{"formula": "Li2Se", "sg": "P42/mnm", "experiment": "Li2Se (Fm-3m): volume = 18.05 Å³/atom (diffraction)", "xc": "r2SCAN+rVV10", "volume [Å³ per atom]": 20.8}
{"formula": "O2SeY2", "sg": "P-3m1", "xc": "the Bethe-Salpeter equation (on r2SCAN's bands)", "binding energy of the lowest singlet exciton by the Bethe-Salpeter equation [eV]": 0.219}
{"formula": "GaNaSe2", "sg": "I4/mcm", "xc": "HSE06+D3", "volume [Å³ per atom]": 21.4}
{"formula": "CsNb3Sb4Sn", "sg": "P6/mmm", "xc": "r2SCAN", "net moment [μB per atom]": 0.00}
{"formula": "BaAlSiH", "sg": "P3m1", "xc": "HSE06", "theoretical band gap [eV]": 1.20}
{"formula": "SrCa2I6", "sg": "P312", "xc": "r2SCAN", "electronic permittivity by r2SCAN": 3.55}
{"formula": "Ba3InN", "sg": "C2/m", "xc": "r2SCAN", "spin polarisation of the current, negative for the minority spin [%]": 0.0, "lowest plasma frequency of any direction [eV]": 0.74, "highest plasma frequency of any direction [eV]": 2.07, "resistivity times mean free path [10⁻¹⁶ Ω m²]": 66.0, "resistivity times mean free path, along the best axis [10⁻¹⁶ Ω m²]": 33.1, "resistivity times mean free path, along the worst axis [10⁻¹⁶ Ω m²]": 223.7}
{"formula": "Ni2Zn3", "sg": "I4/mmm", "xc": "PBEsol", "resistivity at 300 K [μΩ cm]": 5.6}
{"formula": "Li2O6SbTa", "sg": "R3", "xc": "r2SCAN", "electronic permittivity": 4.22, "lowest optical vibration at Γ [cm⁻¹]": 174, "highest vibration at Γ, with the longitudinal shift [cm⁻¹]": 865, "lowest polar vibration [cm⁻¹]": 174, "static birefringence": 1.22}
{"formula": "LiNaO2Zn", "sg": "C2/m", "xc": "r2SCAN", "net moment [μB per atom]": 0.00}
{"formula": "FeGeSe2", "sg": "Pc", "xc": "r2SCAN", "density-of-states mass of the electrons [mₑ]": 6.03, "electron mass in the lightest direction [mₑ]": 1.09, "electrons' distance to the next band at their edge [eV]": 0.37, "density-of-states mass of the holes [mₑ]": 0.84, "hole mass in the lightest direction [mₑ]": 0.13, "hole mass in the heaviest direction [mₑ]": 22.45}
{"formula": "InO6SbSn", "sg": "Cm", "xc": "HSE06", "volume [Å³ per atom]": 12.9}
{"formula": "InMg2Ni2", "sg": "P4/mbm", "xc": "r2SCAN", "density [g/cm³]": 5.69, "energy above competing phases [meV/atom]": 62, "cohesive energy [eV/atom]": 3.15, "states at Fermi level [per eV per atom]": 0.49}
{"formula": "IMg2P", "sg": "R-3m", "xc": "r2SCAN", "density [g/cm³]": 3.34, "energy above competing phases [meV/atom]": 28, "cohesive energy [eV/atom]": 2.96}
{"formula": "Ba3C3CoN3", "sg": "P63/m", "case": "temperature: 300", "xc": "Boltzmann equation in PET-MAD, on a structure that the potential relaxed and DFT didn't", "mean lattice thermal conductivity at 300 K by the Boltzmann equation in a learned potential [W/(m K)]": 1.74, "lattice thermal conductivity in its best direction at 300 K by the Boltzmann equation in a learned potential [W/(m K)]": 2.95, "lattice thermal conductivity in its worst direction at 300 K by the Boltzmann equation in a learned potential [W/(m K)]": 1.13, "ratio of the best direction's lattice thermal conductivity to the worst's at 300 K by the Boltzmann equation in a learned potential": 2.61, "mean lattice thermal conductivity with one isotope of each element at 300 K by the Boltzmann equation in a learned potential [W/(m K)]": 1.75, "mean width of the phonons, as a share of their frequency, at 300 K by the Boltzmann equation in a learned potential [%]": 7.1}
{"formula": "AlO6RbSi2", "sg": "C2221", "xc": "LDA", "energy of formation [eV per atom]": -3.10}